Simulation summary

crystal, expt., method, G0W0 onset of fast impact ionisation for electrons [eV], calculated G0W0 quasiparticle gap used in the ionisation rate calculation [eV], onset energy of fast impact ionization for holes (G0W0) [eV], G0W0 electron lifetime at 15 eV above the CBM [fs]
zircon-type ScVO4, "optical gap = 3.49 eV (77 K, lowest band of the luminescence excitation spectrum)", G0W0 from r²SCAN, 8.84, 4.79, 17.0, 0.90